DFT results

tetragonal CuAsSe₄ (space group I4₁md)
functional: PET-OMAD-S (machine-learned potential)
volume: 22 Å³ per atom

orthorhombic LaPS (space group Pnma), +3% axial strain in the [100] direction
functional: PET-MAD-S 1.6 (machine-learned potential)
volume: 24 Å³ per atom

tetragonal ordered CdGe₀.₅Si₀.₅As₂ (space group I-42m)
functional: r²SCAN
volume: 25 Å³ per atom

MoNi2Ga (space group P4/mmm)
functional: MACE-MPA-0 (machine-learned potential)
volume: 13 Å³ per atom

SrCaAg4Ge2S8 (space group P222)
functional: GGA-PBEsol
volume: 21 Å³ per atom

monoclinic S (space group C2/c), 4 GPa
functional: rev-vdW-DF2
volume: 21 Å³ per atom
experiment: S (Fddd) at ambient pressure: volume 25.78 Å³/atom (diffraction)

monoclinic ordered GeS₀.₄Se₁.₆ (space group C2/m)
functional: r2SCAN+rVV10
volume: 22 Å³ per atom

Pt3Ni3GeSi2 (space group I-4m2), at 2 GPa
functional: r²SCAN
volume: 14 Å³ per atom